DFT results

| Crystal | Symmetry | System | experimental value | Functional | Remark | Result |
|---|---|---|---|---|---|---|
| AcRe4Al8 | #139 | - | - | the learned potential PET-MAD, at its own relaxed structure and not DFT's | - | volume in a learned potential, at its own relaxed structure 17.13 Å³ per atom; formation energy in a learned potential, at its own relaxed structures -0.311 eV per atom; energy above rivals in a learned potential, at its own relaxed structures 31 meV per atom |
| Tl2Cu2SiSe4 | #72 | - | - | r2SCAN+rVV10 | - | formation energy -0.42 eV per atom |
| niobium-doped WS2 with a dopant concentration of 10^20.7 cm⁻³, annealed at 425 °C after growth at 925 °C, an anion share of 0.9 and a hydrogen partial pressure of 10^−3.5 bar | - | - | - | Our DFT code (r2SCAN) | hydrogen from H2 or its compound with the anion, whichever gives it the lower chemical potential | log10 of the holes per cm³ 20.70; acceptor level 0.110 eV; supersaturation -0.0432 eV |
| zinc-doped InAs with a dopant concentration of 10^19.45 cm⁻³, annealed at 450 °C after growth at 900 °C, an anion share of 0.66 and a hydrogen partial pressure of 10^−1 bar | - | - | - | VASP (PBEsol) | - | log10 of the holes per cm³ 19.45; log10 of the compensating charge per cm³ 16.47; log10 of the solubility per cm³ 21.03; supersaturation -0.649 eV |
| Zn(OH)2 | P21/c | - | Zn(OH)2 (P212121): formation enthalpy -641.9 kJ/mol (single crystal, 298 K) | r2SCAN+rVV10 | - | formation energy -1.25 eV per atom |
| D023 HfAl3 | - | - | formation enthalpy -148 kJ/mol (give or take 0.021, at 300 K, by direct drop calorimetry) | r²SCAN | - | formation energy -0.44 eV per atom |
| cadmium defect in Ga32In4N36 | - | - | - | VASP (HSE06 on PBE+U geometries) | - | luminescence energy 1.93 eV; radiative electron capture coefficient 0.431 10⁻¹³ cm³/s |
| HgZnPo2O6 | #146 | - | - | r2SCAN+D4 | - | volume 14.1 Å³ per atom |
| V7N8 | #225 | - | - | the learned potential PET-OMATPES, at its own relaxed structure and not DFT's | - | volume in a learned potential, at its own relaxed structure 8.92 Å³ per atom; formation energy in a learned potential, at its own relaxed structures -1.104 eV per atom; energy above rivals in a learned potential, at its own relaxed structures 132 meV per atom |
| Y2CuO2Cl3 | #11 | - | - | r2SCAN+rVV10 | - | calculated least direct gap 1.83 eV |
| MgPdSn | #216 | - | - | LDA | - | formation energy -0.58 eV per atom |
| In2AsSb on InAs at +0.25% strain, cation first | - | - | - | VASP (PBE) | positive if it keeps its carrier in the second material | valence band offset -0.416 eV; conduction band offset 0.183 eV |
| NbSn2 | #70 | (010) slab | - | r2SCAN+rVV10 | - | surface energy 1.40 J/m² |
| MoS2: monolayer MoS2 with 2 Ni and 1 Re added, and 1 Mo and 1 S removed, structure 5ef1a2 | - | - | - | Our DFT code (PBEsol) | - | energy from the start -0.28 eV |
| AcIr2B2 | #139 | - | - | r²SCAN | - | density 12.72 g/cm³; cohesive energy 6.74 eV/atom; states at Fermi level 0.30 per eV per atom |
| Pd5GaP | #123 | - | - | r²SCAN | - | formation energy -0.58 eV per atom |